| Crystal | Space group | Case | Functional | Remark | Result | experiment |
|---|---|---|---|---|---|---|
| Zr₃Ti₆CN₂ | C2/m, No. 12 | +1.6% biaxial strain in the (001) plane | r2SCAN | without LO-TO splitting | highest optical phonon frequency at Γ 638 cm⁻¹ | - |
| Ga₅Al₂SbAs₆ | R3m, No. 160 | - | MACE-MPA-0 (machine-learned potential) | - | minimum optical phonon frequency ω_min at the Γ point (imaginary modes negative) 29.40 cm⁻¹ | - |
| Nb3RuCN2 | Immm | - | HSE03 | - | V/N 11.6 Å3/atom | - |
| BeCdSi₂As₄ | I4̄, No. 82 | - | PBEsol | - | V/N 21.2 Å3/atom | - |
| Rb₂LiIrI₂Br₄ | C2/m, No. 12 | - | vdW-DF2 | - | V/N 35.4 Å3/atom | - |
| K2NaLiSSe | Pmm2 | -0.5% biaxial strain in the (100) plane | HSE12s | - | computed band gap 3.51 eV | - |
| In₄GaAsSb₄ | R3m, No. 160 | - | PET-OMat-S (machine-learned potential) | without LO-TO splitting | highest optical phonon frequency at Γ 195 cm⁻¹ | - |
| SrPt₂ZnMg | I4̄m2, No. 119 | - | PBEsol | - | ρλ figure of merit for basal-plane transport 18.76 10⁻¹⁶ Ω m²; out-of-plane (c-axis) ρλ product 11.26 10⁻¹⁶ Ω m²; Poisson's ratio (Voigt–Reuss–Hill average) 0.347; longitudinal acoustic velocity (polycrystalline average) 3.684 km/s; vt (polycrystal) 1.782 km/s; θD from the mean sound velocity 219.3 K | - |
| CuAl₃P₂Se₂ | P4̄m2, No. 115 | -1% biaxial strain in the (001) plane | PBEsol | doubtful | static dielectric constant 10.3 | - |
| α-BeO | - | -0.75% biaxial strain in the (11-20) plane | TASK | - | computed minimum vertical band gap 10.02 eV | unstrained BeO (wurtzite, P63mc): band gap = 10.6 eV |
| SrCaPd2Ga2 | P-3m1 | on the lattice of SrCaAu2Ga2 | WC | - | near-Fermi-level density of states (DOS, window half-width ≈ 0.2 eV) 0.648 states/eV per atom | - |
| In₂TeS₄ | C2/m, No. 12 | - | vdW-DF2 | without LO-TO splitting | highest optical phonon frequency at Γ 309 cm⁻¹ | - |